rock salt magnesium selenide in Fm-3m, #225, ε_[110] = -1.5%, uniaxial by PET-MAD-S 1.6 (machine-learned potential) -> volume 20 Å³ per atom
BaCu2S2 in I4/mmm by PBEsol -> calculated band gap 0.3 eV [experiment: BaCu2S2 (α, Pnma): band gap = 2.3 eV]
potassium magnesium chloride in Pm-3m, #221 by SCAN (remark: without LO-TO splitting) -> top optical phonon 285 cm⁻¹
AuCu6Pd in Fm-3m, #225 by PET-OMAD-S (machine-learned potential) -> bulk modulus 164 GPa
CHf2N2Zr in P3m1, #156 by LDA (remark: doubtful: it includes the strain energy of another functional's geometry) -> energy of formation -1.8 eV per atom
Ga3InSb4 in P-43m, #215 by PET-OMAD-S (machine-learned potential) -> bulk modulus 48 GPa
zinc blende ZnS by HSE06 -> calculated smallest direct gap 3.476 eV [experiment: band gap = 3.7 eV (sphalerite, 0 K)]
MgO2Zn in P-6m2, #187, uniaxial [1-100] strain of +2%, laterally clamped by rigid-ion Morse (force field) (remark: without LO-TO splitting) -> top optical phonon 622 cm⁻¹
beryllium sulphate in I-4, #82 by HSE06@PBE -> calculated band gap 9.0 eV
fcc iridium, pressurized to 8 GPa by GFN1-xTB (tight binding) -> volume 15 Å³ per atom [experiment: Ir (Fm-3m) at ambient pressure: volume = 14.15 Å³/atom (diffraction)]
MgAgAs-type AuScSn, pressurized to 1 GPa by r²SCAN -> volume 22 Å³ per atom [experiment: AuScSn (F-43m) at ambient pressure: volume = 22.04 Å³/atom (diffraction)]
PbSn2 in Fm-3m, #225, lattice fixed to that of PtSn2 by SCAN (remark: doubtful) -> density of states within about 0.2 eV of the Fermi level 0.378 states/eV per atom